C5N4 (R3c) by r2SCAN+D3(BJ) (remark: doubtful) => harmonic mean of the directional hole effective masses 2.914 m0
2H-WSe$_{2}$, shear strain of +2.25% between the [11-20] and [1-100] directions by r²SCAN => harmonic mean of the directional hole effective masses 0.842 m0 [experiment: WSe2 (2H (Bernal-stacked) bilayer, P63/mmc): hole mass = 0.38 m_e (few layers, 2 layers, scanning SET compressibility)]
Sr$_{3}$Ta$_{2}$HfO$_{9}$ (P-3m1) by TM => volume per atom 13.4 Å3/atom
Mn$_{3}$Ni$_{5}$ (Cmmm), uniaxially strained by +2% along [010] by GGA-PBEsol => volume per atom 11.4 Å3/atom
dolomite-type MgCdC$_{2}$O$_{6}$ by TASK => computed E$_{g}$ (direct) 6.358 eV
C$_{2}$H$_{9}$N$_{4}$O$_{4}$P (Cc), under 1 GPa pressure by HSE06+D3 => computed electronic band gap 6.55 eV
Pb$_{4}$MnSe$_{4}$Te (I-4) by GGA-PBEsol => volume per atom 29.0 Å3/atom
KTlI2 (R-3m) by GGA-PBEsol => m$_{e}$* 0.39 m0
Sn$_{2}$Si$_{4}$C$_{5}$Ge (Pmm2), under 5 GPa pressure by r2SCAN-L => density of states within about 0.4 eV of the Fermi energy 0.069 states/eV per atom
MgCd3Te4 (I-42m) by PET-OMat-S (machine-learned potential) => volume per atom 35.9 Å3/atom
CrRuIr$_{2}$ (P4/mmm), with the lattice vectors of NbRuIr$_{2}$ by GGA-PBEsol => polycrystalline P-wave velocity 5.281 km/s, transverse sound velocity v$_{t}$ of the polycrystalline aggregate 3.296 km/s, θ$_{D}$^el 443.5 K
MgPtF6 (P-31c) by GGA-PBEsol => computed E$_{g}$ (direct) 2.338 eV
Ta4Ni3 (P6/mmm) by HSE => density of states within about 0.2 eV of the Fermi energy 0.656 states/eV per atom, Voigt–Reuss–Hill shear modulus 129.0 GPa, Hill Young's modulus E$_{H}$ 325.4 GPa, elastic modulus C$_{11}$ 433.9 GPa, elastic modulus C$_{12}$ 120.2 GPa, elastic modulus C$_{13}$ 126.8 GPa
Cs$_{2}$Tl$_{3}$I$_{2}$Br$_{3}$ (C2/m) by DD-RSH-CAM => computed electronic band gap 4.55 eV
Hg$_{2}$Zn$_{2}$S$_{3}$Te (R3m), biaxial ε$_{∥}$ = +0.5%, (11-20) plane by HSE => computed electronic band gap 0.00 eV
LaTaN$_{2}$O (Fmmm) by HSE => volume per atom 13.0 Å3/atom
V2O5 (P-1) by M06 => computed E$_{g}$ (direct) 4.470 eV [experiment: V2O5 (Pmmn): smallest direct gap = 2.3 eV (powder, diffuse reflectance)]
K$_{2}$TiFCl$_{4}$ (P4/mmm) by SevenNet-0 (machine-learned potential) => compression modulus 18 GPa
Fr$_{3}$HI$_{2}$ (P-3m1) by r2SCAN+SOC => m$_{e}$* 0.44 m0
hexagonal CdS, uniaxially strained by -0.5% along [1-100] by rSCAN => m$_{e}$* 0.14 m0 [experiment: unstrained CdS (hexagonal, P63mc): electron mass = 0.21 m_e]
MgCdZnSe$_{3}$ (P6$_{3}$mc), under 6 GPa pressure by DSH => computed electronic band gap 2.86 eV
ilmenite-type MgGeO$_{3}$, uniaxially strained by +1% along [0001] by r²SCAN => m$_{e}$* 0.35 m0
NaScO$_{2}$ (R-3m) by SevenNet-l3i5 (machine-learned potential) => volume per atom 14.5 Å3/atom [experiment: volume = 11.77 Å³/atom (diffraction)]
Ti$_{5}$Ir$_{6}$Al (Immm) by GGA-PBEsol => volume per atom 14.4 Å3/atom